Computed values

When W$_{Mg}$ in magnesium metagermanate ilmenite (1 in 8) is calculated with DFT (PBEsol) (remark: doubtful: the moment doesn't fit the electron count, so bands are partly filled on this k-mesh), the reflectivity at 589 nm is 9.437 %, the refractive index at a wavelength of 589 nm is 1.753, the extinction coefficient at 589 nm is 0.405, the refractive index at a wavelength of 193 nm is 2.228 and the extinction coefficient at 193 nm is 0.664.

We ran DFT-LDA on neutral V$_{Zr}$ (3-fold site) in Zr$_{4}$InN$_{3}$ (#194) (48-atom cell) and found that its density of states within about 0.4 eV of the Fermi energy is 0.333 states/eV per atom.

We ran DFT-LDA on AlNbCN (#156) and found that its density of states within about 0.4 eV of the Fermi energy is 0.169 states/eV per atom.

We ran r2SCANh on orthorhombic lanthanum tantalate and found that its theoretical largest energy gap near the Fermi level is 4.763 eV and its theoretical HOMO-LUMO energy gap ΔE$_{HL}$ is 4.763 eV.

We ran HISS+SOC on the (10-10) surface of Ca3IrAl3Si2 (P-62m) (11.8 Å film) and found that its density of states within about 0.2 eV of the Fermi energy is 0.416 states/eV per atom.

We ran DFT (PBEsol) on trititanium aluminide (Ti$_{3}$Al) (#194) and found that its volume per atom is 16.1 Å³ per atom. In the lab, Ti3Al (P63/mmc) shows a volume of 16.72 Å³/atom (300 K, diffraction).

When Sc2FeC2 (C2/m) is calculated with BEEF-vdW, the density of states within about 0.4 eV of the Fermi energy is 0.578 states/eV per atom, the near-E$_{F}$ spin polarization is 5.78 % and the largest on-site spin moment is 0.679 μ_B.

When Na$_{Hf}$ (site 3 of 3) in Hf$_{5}$Ti$_{2}$C$_{7}$ (#2) (1 in 10) is calculated with MS-PBEl (remark: doubtful: it includes the strain energy of another functional's geometry), the substitution energy is 7.23 eV.

We ran r2SCAN meta-GGA on Pb$_{2}$AlBiO$_{6}$ (#225) and found that its volume per atom is 12.8 Å³ per atom.

When a (11-20)-oriented surface of NaCd$_{4}$P$_{3}$ (#166) (10.8 Å film) is calculated with PBEsol+D3(BJ), the EA is 4.29 eV.

We ran HSE06 hybrid DFT on a (110)-oriented surface of Ag$_{3}$Cu (#123) (8.0 Å film) (remark: doubtful: it includes the strain energy of another functional's geometry) and found that its surface energy γ is 0.93 J m-2.

We ran DFT (PBEsol) on D019 trinickel aluminide and found that its density of states within about 0.4 eV of the Fermi energy is 0.996 states/eV per atom, its near-E$_{F}$ spin polarization is -17.82 % and its largest on-site spin moment is 0.174 μ_B. Experimentally, Ni3Al (cubic Cu3Au type (L1_2), Pm-3m) has an ordered moment of 0.075 μB (for Ni, magnetisation).